{"formula": "In1 O2 Sc1", "sg": "#166", "xc": "DFT-PBEsol", "remark": "without LO-TO splitting", "maximum zone-center phonon frequency (no LO-TO splitting) [cm^-1]": 598}
{"formula": "Pb1 Sn1 Te2", "sg": "#160", "observed": "Pb0.5Sn0.5Te (alloy, cubic rocksalt, Fm-3m): highest zone-centre phonon = 29.04 cm⁻¹ (5 K, inelastic neutron scattering)", "xc": "DFT (LDA)", "remark": "without LO-TO splitting", "maximum zone-center phonon frequency (no LO-TO splitting) [cm^-1]": 140}
{"formula": "LiY2AuO2Te2", "sg": "P-4m2", "case": "+2.4% uniaxial strain along [100]", "xc": "DFT-r2SCAN", "lowest Γ-point phonon frequency excluding acoustic modes (imaginary reported as negative) [cm^-1]": 25.59}
{"formula": "Ge5 Pb2 Si3", "sg": "#160", "xc": "DFT-PBEsol", "bulk modulus [GPa]": 58}
{"formula": "Ga2 Pd1 Pt1 Ti2", "sg": "#187", "xc": "WC", "E_f [eV/atom]": -0.8}
{"formula": "Cr2 In1", "sg": "#139", "xc": "DFT (LDA)", "remark": "without LO-TO splitting", "maximum zone-center phonon frequency (no LO-TO splitting) [cm^-1]": 364}
{"formula": "Ag2HgGeSe3Te", "sg": "Cm", "case": "at 2 GPa", "xc": "DFT-HSE06", "calculated direct gap E_g,dir [eV]": 0.495}
{"formula": "Pt5 Ti3", "sg": "#123", "xc": "DFT (LDA)", "average DOS within approximately ±0.2 eV of the Fermi level [states/eV per atom]": 0.498}
{"formula": "Ge1 Mg2 O8 Si2", "sg": "#5", "xc": "sX-LDA", "calculated direct gap E_g,dir [eV]": 6.435}
{"formula": "1T-platinum disulfide", "case": "sheared by +0.75% between the [1-100] and [0001] axes", "xc": "HSE06+D3", "calculated direct gap E_g,dir [eV]": 1.670, "strain energy E_s [meV atom⁻¹]": 0.072, "shear stress [GPa]": 0.166}
{"formula": "Ag4 Ca1 Hg2 Sr5", "sg": "#12", "case": "lattice parameters set to Sr5CaAg4Zn2 values", "xc": "DFT-r2SCAN", "remark": "without LO-TO splitting", "maximum zone-center phonon frequency (no LO-TO splitting) [cm^-1]": 156}
{"formula": "MgGeAs2", "sg": "I-42d", "case": "at 2 GPa", "xc": "DFT-r2SCAN", "lowest Γ-point phonon frequency excluding acoustic modes (imaginary reported as negative) [cm^-1]": 72.33}
{"formula": "HfZrTi2Nb2N6", "sg": "Amm2", "xc": "DFT-r2SCAN", "E_f [eV/atom]": -1.6}
{"formula": "Se1 Te3 Zn4", "sg": "#160", "xc": "DFT-HSE06", "calculated direct gap E_g,dir [eV]": 1.571, "hole effective mass (harmonic mean over directions) [m₀]": 0.255}
{"formula": "In1 P1 S2 Se2", "sg": "#1", "xc": "DFT-PBEsol", "remark": "doubtful", "hole effective mass (harmonic mean over directions) [m₀]": 0.729}
{"formula": "Bi1 Cd1 F8 Sb1", "sg": "#8", "case": "lattice parameters set to MgBiSbF8 values", "xc": "PET-MAD-S 1.6+D3(BJ) (machine-learned potential)", "remark": "without LO-TO splitting", "maximum zone-center phonon frequency (no LO-TO splitting) [cm^-1]": 565}